Computed values

Formula  Symmetry  Case  Functional  Result  expt.
chalcopyrite copper aluminum ditelluride  -  (110) face, 8.6 Å slab  PBEsol+D3  calculated smallest direct gap 1.239 eV  bulk CuAlTe2 (chalcopyrite, I-42d): band gap = 2.06 eV (300 K)
In3GaP2As2  Pm  -  PBEsol  lattice constant a 7.195 Å; lattice constant b 4.149 Å; lattice constant c 7.219 Å  -
ZrPdSn  F-43m  -  PBE  volume 22 Å³/atom  volume = 21.05 Å³/atom (diffraction)
hexagonal Zn$_2$SSe  P6$_3$mc, no. 186  (10$\bar{1}$0) face, 3.4 Å slab  PET-OMat-S+D3(BJ) (machine-learned potential)  surface energy 0.5 J/m2  -